Computed values

According to DFT-LDA, HgSbOSe (space group C2) has a calculated Eg^dir of 1.062 eV.
According to hybrid DFT (HSE06), HfSeH2 (space group R3m) (-1.5% biaxial strain in the (0001) plane) has a calculated Eg^dir of 1.278 eV, a strain energy of 5.229 meV per atom and an average in-plane stress (σxx + σyy)/2 (tensile > 0) of -4.824 GPa.
At the HSE06+D3(BJ) level, beta-GaS (-1.5% uniaxial strain along [0001]) shows a calculated Eg^dir of 2.640 eV. Measurements on unstrained GaS (P63/mmc) find a smallest direct gap of 2.92 eV (modulated reflectance at room temperature).
According to r²SCAN+D3(BJ), CaGeAs2O8 (space group C2/m) has a calculated Eg^dir of 3.758 eV.
According to vdW-DF-cx, Hf2SnS2Se4 (space group P3m1) has a calculated Eg^dir of 1.288 eV.
At the HSE12s level, CoBiS (space group Pmn21) (remark: doubtful) shows a calculated Eg^dir of 0.675 eV.
According to PBE0, Cd2HgS2Te (space group P3m1) has a calculated Eg^dir of 0.887 eV.
At the evGW0@r²SCAN level, SiGe (space group P63mc) shows a calculated Eg^dir of 1.522 eV.
According to DD-RSH-CAM+SOC, CsClF6 (space group R-3) (-1.6% biaxial strain in the (0001) plane) has a calculated Eg^dir of 6.968 eV.
At the PBE0+SOC level, Ba3HfZrSnO9 (space group P3m1) shows a calculated Eg^dir of 6.626 eV.
At the DFT-LDA level, LaNbO4 (space group P2/c) shows a calculated Eg^dir of 3.599 eV. When LaNbO4 (monoclinic fergusonite, C2/c) is measured, the band gap is 4.35 eV (powder, UV-vis diffuse reflectance).
At the hybrid DFT (HSE06) level, SrTiO3 (space group P21/m) shows a calculated Eg^dir of 5.891 eV. In the lab, SrTiO3 (Pm-3m) shows a smallest direct gap of 3.74 eV (photoelectrolysis quantum efficiency).
According to B1WC, CaCdAsH (space group P63mc) has a calculated Eg^dir of 2.068 eV.
According to hybrid DFT (HSE06), RuPSe (space group P21/c) (at 9 GPa) has a calculated Eg^dir of 1.667 eV.
At the WC level, Ba2CaWO6 (space group I4/m) shows a calculated Eg^dir of 2.911 eV. When Ba2CaWO6 (I4/m) is measured, the optical gap is 3.6 eV (at room temperature, from the onset of optical absorption).
According to revPBE0, B3 BeTe (+1.5% shear strain between [110] and [001]) has a calculated Eg^dir of 5.051 eV, a strain energy of 0.853 meV per atom and a stress in shear of 0.778 GPa. As measured, unstrained BeTe (zinc blende, F-43m) has a smallest direct gap of 4.1 eV (300 K, optical reflection).
At the DFT-LDA level, TiSi2C3 (space group P3m1) shows a calculated Eg^dir of 1.188 eV.
At the DFT (PBEsol) level, Sr4Ti3O10 (space group I4/mmm) (-1.6% biaxial strain in the (110) plane) shows a calculated Eg^dir of 2.103 eV.
At the TPSS level, Pb5S4Se (space group R3m) (on the lattice of Hg5S4Se) shows a calculated Eg^dir of 0.532 eV.
At the DSH level, CaHfN2 (space group P4/nmm) shows a calculated Eg^dir of 3.201 eV.
According to hybrid DFT (HSE06), CsLiPdH2 (space group I4mm) has a calculated Eg^dir of 1.164 eV.
At the DFT (r2SCAN) level, Ga2S2Te (space group I41md) shows a calculated Eg^dir of 2.591 eV.
According to WC, NaBiF6 (space group P312) has a calculated Eg^dir of 3.268 eV.
At the DFT (PBEsol) level, YGaN2 (space group R3m) shows a calculated Eg^dir of 1.389 eV.